crystal, space group, case, theory, remark, result, measured
Ta3Te5S, -, sheet, DFT-PBEsol, -, calculated E_gap 0.00 eV, -
IrPd3, No. 164, -, DFT (LDA), -, cell volume per atom 14.1 Å³/atom, -
GeS, R3m, "(11-20) surface, 22.6 Å film", BLYP, -, calculated lowest direct band-gap energy E_dir 0.713 eV, "bulk GeS (Pnma): smallest direct gap 1.7 eV (single crystal, 20 K, photoreflectance)"
NiCoSi4, No. 166, -, DFT-PBE, -, calculated E_gap 0.00 eV, -
Th3Co3SnPb2, Amm2, -, AM05, -, D(E) averaged from about 0.4 eV below to about 0.4 eV above EF 0.543 states/eV per atom, -
Sn2S3Se, Pmc21, "sheet, 1 layer", revTPSS, doubtful, E_vac − E_VBM 6.49 eV, -
BiSbSeTe2, R3m, "sheet, 1 layer", DFT-r2SCAN, doubtful, E_vac − E_VBM 5.25 eV, -
CaSr3, -, "(111) film, about 14 Å thick, with La for the outermost Ca", DFT-PBE, -, nearest-neighbor distance averaged over all atoms 4.005 angstrom; vertical distance between the top and bottom atoms 10.19 angstrom; distance from a substituted site to the nearest host atom in the film 3.918 angstrom, -
beta-Si3N4, P63/m, "(0001) surface, 4.4 Å film", DFT (LDA), -, electron affinity (EA) 4.86 eV, Si3N4 (amorphous): electron affinity 2 eV
MoPb2, No. 151, "Sn_Pb defect, substitution level 1/18", PET-OMat-S (machine-learned potential), -, substitution energy -0.75 eV, -
InAlZnO4(11-20), No. 160, 8.2 Å thick, DFT-PBE, -, E_vac − E_VBM 6.05 eV, -
Pb6S3SeTe2, C2/m, -, DFT-PBE, -, E_f -0.49 eV atom⁻¹, -
alpha-cristobalite SiO2(0 0 1), No. 92, 7.0 Å thick, HSE06@PBE, -, E_vac − E_VBM 9.48 eV, SiO2 (amorphous): ionisation energy 9.4 eV
Ge3SiO8, P2/m, -, rigid-ion Morse (force field), -, cell volume per atom 9.1 Å³/atom, -
CdBr2, -, "Au substituting for Cd in a sheet, 1 in 12", DFT-r2SCAN, -, length of lattice vector a 4.034 angstrom; vertical distance between the top and bottom atoms 3.708 angstrom; mean dopant–neighbour distance over the 6 closest atoms 2.803 angstrom; per-atom area change ΔA/A0 0.123 %, -
RuIr2NiSi8, Pmmm, -, DFT-r2SCAN, -, cell volume per atom 14.5 Å³/atom, -
Al2BAs3, No. 156, -, DFT-PBE, -, calculated lowest direct band-gap energy E_dir 0.387 eV, -
SrSi2, P4332, -, DFT-r2SCAN, -, length of lattice vector a 6.539 angstrom; ρ 3.416 g/cm3; nearest-neighbor distance averaged over all atoms 2.682 angstrom; shortest interatomic distance d_min 2.390 angstrom, "a = 6.515 Å (diffraction), density 3.45 g/cm³ (cubic, about 1.5 wt% Ca impurity, X-ray density)"
In3GaAl2N6, P3m1, "neutral N vacancy (site 2 of 6), 36-atom cell, from the pure elements", DFT-r2SCAN, -, E_form 4.10 eV, -
ordered Ta0.5Nb0.5Si2, No. 3, "Al_Si defect (site 1 of 8), x_Al = 8.33%", DFT-PBE, -, D(E) averaged from about 0.4 eV below to about 0.4 eV above EF 0.292 states/eV per atom, -
L10 AgPd, -, -, DFT-PBE, -, vL (polycrystal) 4.057 km s⁻¹; S-wave velocity of the polycrystalline material 1.903 km s⁻¹; Debye temperature derived from elastic moduli 250.8 K, -
Zr2Ag, I4/mmm, "(001) surface, 6.0 Å film", DFT-PBE, -, D(E) averaged from about 0.2 eV below to about 0.2 eV above EF 1.689 states/eV per atom, -
zincblende CdS(1 1 0), No. 216, 12.4 Å thick, DFT-PBEsol, -, nearest-neighbor distance averaged over all atoms 2.478 angstrom; separation of the film's two opposite outermost atomic planes 10.63 angstrom; shortest interatomic distance d_min 2.445 angstrom, -
HfWO4, No. 2, -, DFT (LDA), doubtful: it includes the strain energy of another functional's geometry, E_f -2.96 eV atom⁻¹, -
c-Na3PS4(0 0 1), -, 17.3 Å thick, DFT (LDA), doubtful: it includes the strain energy of another functional's geometry, surface formation energy 0.47 J m⁻², -
Na2Li2TeSe, No. 160, "Zn_Na defect (next to 6 Li, 1 Se and 3 Te), x_Zn = 12.5%", DFT-PBEsol, -, length of lattice vector a 4.690 angstrom; lattice constant c 23.10 angstrom; mean dopant–neighbour distance over the 10 closest atoms 3.117 angstrom; ΔV_atom/V_atom -1.094 %, -
ordered Mg0.5Cd0.5Te(11-20), No. 156, 4.6 Å thick, DFT-r2SCAN, -, nearest-neighbor distance averaged over all atoms 2.741 angstrom; separation of the film's two opposite outermost atomic planes 2.819 angstrom; shortest interatomic distance d_min 2.726 angstrom, -
HfWCo2Si2, Pmc21, "(010) surface, 21.2 Å film", DFT (LDA), -, electron work function 4.07 eV, -
GeSiN2O(0 0 1), No. 4, 4.8 Å thick, revPBE, doubtful: it includes the strain energy of another functional's geometry, surface formation energy 1.35 J m⁻², -
Cd2STe, P3m1, under +3% of biaxial strain in the (0001) plane (on the ordered crystal's own axes), DFT-r2SCAN, -, calculated largest spacing between adjacent energy levels near the Fermi level 0.612 eV; calculated energy of the lowest unoccupied state relative to the highest occupied state 0.612 eV, -
Bi3SbTe6, No. 8, "Zr_Bi defect (site 1 of 3), substitution level 1/9", PET-OMat-S+D3(BJ) (machine-learned potential), -, substitution energy -1.31 eV, -
R8 Si, R-3, -, DFT-HSE06, -, calculated lowest direct band-gap energy E_dir 1.209 eV, Si (Fd-3m): smallest direct gap 3.4 eV (300 K)